gallium aluminum arsenide GaAl2As3 (P3m1) by r2SCAN => E_f -0.6 eV per atom
copper arsenide Cu4As (I4/m) by MACE-MPA-0 (machine-learned potential) => lowest ω_opt(Γ) (< 0 if imaginary) 106.8 cm⁻¹
LiPF6 (Fm-3m) by PBEsol => E_f -2.8 eV per atom; vs experiment: LiPF6 (R-3): formation enthalpy -2296 kJ/mol (298.15 K)
GeSSe (Cc) by PET-MAD-S 1.6 (machine-learned potential) => G_H 15.37 GPa, Hill Young's modulus E_H 37.75 GPa, Hill-averaged Poisson ratio 0.228, longitudinal sound velocity v_l (polycrystalline) 3.354 km s⁻¹, transverse wave speed c_T in a polycrystalline solid 1.991 km s⁻¹, Debye temperature Θ_D from the average sound velocity 221.0 K
ordered GaI0.5Cl0.5Br2 (P1) by rVV10 => bulk modulus B_0 19 GPa
SrCa2P2 (P-3m1) by r2SCAN => orientationally averaged effective hole mass (harmonic average) 0.780 m_e
rhombohedral perovskite LaGaO3, +3.6% uniaxial strain along [1-100] by PET-OMat-S (machine-learned potential) => volume 12 Å3/atom; vs experiment: unstrained LaGaO3 (R-3c): volume 11.91 Å³/atom (diffraction)
intermetallic NiAuAg2 (R3m) by r2SCAN (remark: without LO-TO splitting) => highest Γ-point phonon frequency 218 cm⁻¹
ordered Ba0.5Sr0.5Pb2Te3 (C2/m), -1.2% uniaxial strain along [010] by r2SCAN => mean electronic dielectric constant ε_∞ 12.76, zero-frequency electronic refractive index (directional average) 3.572
iridium silicide IrSi2 (Pnnm) by MACE-MPA-0 (machine-learned potential) => bulk modulus B_0 171 GPa
Cu2ZnI3Cl (Cm) by PET-OMat-S+D3(BJ) (machine-learned potential) => bulk modulus B_0 30 GPa
MgGa2As2O7 (R32) by MACE-MPA-0 (machine-learned potential) => E_f -1.8 eV per atom
strontium lanthanum zirconium oxide SrLa2ZrO6 (R3) by SevenNet-l3i5 (machine-learned potential) => E_f -3.3 eV per atom
strontium lead hafnium oxide SrPbHf2O6 (Imm2) by r2SCANh => calculated lowest direct bandgap 4.865 eV
K3Ag3P2 (R-3m) by PBEsol (remark: doubtful) => ε(0) 14
rock-salt CaTe (Fm-3m), +1.5% biaxial strain in the (110) plane by PBEsol => volume 32 Å3/atom; vs experiment: unstrained CaTe (Fm-3m): volume 31.93 Å³/atom (diffraction)
hafnium cobalt copper germanide Hf2CoCuGe2 (P3m1) by PBEsol => E_f -0.6 eV per atom
InBNP (R3m), at 5 GPa by HSEsol => calculated lowest direct bandgap 0.986 eV
monoclinic BaBiO3 (C2/m), +1% biaxial strain in the (001) plane by PBEsol (remark: without LO-TO splitting) => highest Γ-point phonon frequency 469 cm⁻¹; vs experiment: unstrained BaBiO3 (monoclinic distorted perovskite, C2/m): highest zone-centre phonon 570 cm⁻¹ (Raman scattering)
MgCN2 (R-3m), -2% biaxial strain in the (0001) plane by HSE06 => calculated lowest direct bandgap 6.082 eV
Cu2MgGeTe4 (I-4) by PBEsol0 (remark: doubtful) => calculated lowest direct bandgap 1.576 eV
K5AuBr4 (C2/m) by r2SCAN => crystal density 3.254 g/cm³, mean nearest-neighbour distance 3.302 Å, unit-cell edge length a 15.56 Å, cell length b 4.673 Å, cell length c 11.49 Å, angle β between the conventional lattice vectors a and c 119.6 °
cesium potassium arsenide CsK2As (Fm-3m), on the lattice of CsK2Sb by HSE06 => calculated band gap 1.0 eV
ε-Ti2N (P4_2/mnm), +1.5% uniaxial strain along [110] by r2SCAN-L => D(E) averaged from about 0.2 eV below to about 0.2 eV above E_F 0.494 states/eV per atom, strain energy 2.943 meV atom⁻¹, uniaxial stress σ (positive in tension) 5.251 GPa
beryllium zinc telluride BeZnTe2 (P-4m2), -0.8% uniaxial strain along [110] by r2SCAN => strain energy 0.312 meV atom⁻¹, uniaxial stress σ (positive in tension) -0.478 GPa
Mg2La2Ag3AuGa2 (C2) by SevenNet-0 (machine-learned potential) => lowest ω_opt(Γ) (< 0 if imaginary) 26.42 cm⁻¹
intermetallic TiTaW2 (Pmmm) by MS-PBEl => volume 16 Å3/atom
barium titanium nitride BaTiN2 (I-42d), at 10 GPa by PET-MAD-S 1.6 (machine-learned potential) => volume 16 Å3/atom
barium strontium oxide Ba2SrO3 (Immm), -1.5% uniaxial strain along [010] by rigid-ion Morse (force field) => strain energy 1.993 meV atom⁻¹, uniaxial stress σ (positive in tension) -2.254 GPa
intermetallic AuCu2In (P4/mmm) by PET-MAD-S 1.6 (machine-learned potential) => E_f 0.0 eV per atom
magnesium indium aluminum selenide MgInAlSe4 (I-4), +1% biaxial strain in the (110) plane by r2SCAN (remark: without LO-TO splitting) => highest Γ-point phonon frequency 362 cm⁻¹
potassium rhodium selenide KRhSe2 (P-3m1) by PBEsol => c13 33.50 GPa, c33 84.70 GPa, c44 27.16 GPa, Hill-averaged Poisson ratio 0.275, longitudinal sound velocity v_l (polycrystalline) 4.251 km s⁻¹, transverse wave speed c_T in a polycrystalline solid 2.369 km s⁻¹